Simulation summary

YCdCu (I4mm), on the lattice of YAgCu; hybrid DFT (HSE06); calculated band gap: 0.0 eV
Ba2Mg3Al intermetallic (R-3m, #166); hybrid DFT (HSE06); volume: 32 Å³/atom [experiment: Ba2Mg3Al (P63/mmc): volume 29.41 Å³/atom (293 K, diffraction)]
AlPtNiZn intermetallic (I-4m2, #119); PET-OMat-S (machine-learned potential); lowest optical phonon at the zone centre (negative if imaginary): 94.97 cm⁻¹
yttrium scandium indium nitride (YSc2InN4) (I-4m2, #119); PBEsol on HSE06 bands + SOC; electron mobility at 300 K (mean over directions): 255.3 cm²/(V s); electron mobility at 300 K (in the basal plane): 348.5 cm²/(V s); electron mobility at 300 K (along c): 68.79 cm²/(V s); electron mobility at 300 K (in the strained plane, on average): 348.5 cm²/(V s); electron mobility at 300 K (normal to the strained plane): 68.79 cm²/(V s); hole mobility at 300 K (mean over directions): 111.2 cm²/(V s)
In4N3Sb (Pm); DFT (r2SCAN); density of states within about 0.2 eV of the Fermi level: 0.130 states/eV per atom
Mg3Y3PdSi2 (P-62m); PET-OMat-S (machine-learned potential); formation energy: -0.7 eV/atom
silver thallium indium iodide (Ag2TlInI4) (P2/m, #10); GAM (remark: doubtful); electron effective mass: 0.41 m_e
Nb2CrMn intermetallic (Fm-3m, #225); SCAN+rVV10; volume: 14 Å³/atom
TaCuAl (P-62m); MS1; formation energy: -0.1 eV/atom
B5P3AsSb (R3m, #160), [1-100]–[0001] shear strain: +1.8%; PET-OMat-S (machine-learned potential); energy relative to the unstrained cell: 1.565 meV/atom; shear stress: 1.966 GPa
Ga3BP3Bi (Amm2, #38); MGGAC; hole mass (harmonic mean over directions): 0.191 m_e
Pb3CdS3Se (R3m, #160); optB86b-vdW; formation energy: -0.6 eV/atom
La2Pd2O5 (P42/m), +1.5% shear strain between [001] and [110]; DFT (r2SCAN); calculated smallest direct gap: 1.598 eV
PdPtAgGa intermetallic (I4/mmm, #139), under biaxial strain of +2% in the (001) plane; rev-vdW-DF2; density of states within about 0.2 eV of the Fermi level: 0.312 states/eV per atom; energy relative to the unstrained cell: 4.782 meV/atom; mean in-plane stress, positive in tension: 2.446 GPa
AlGa4BN6 (R3, #146), at a pressure of 2 GPa; DFT (PBEsol); volume: 10 Å³/atom
HfTiMoCu intermetallic (P4mm, #99), cell parameters taken from HfTiMoPd; rSCAN; density of states within about 0.2 eV of the Fermi level: 0.911 states/eV per atom; mean Fermi velocity: 3.586 10⁵ m/s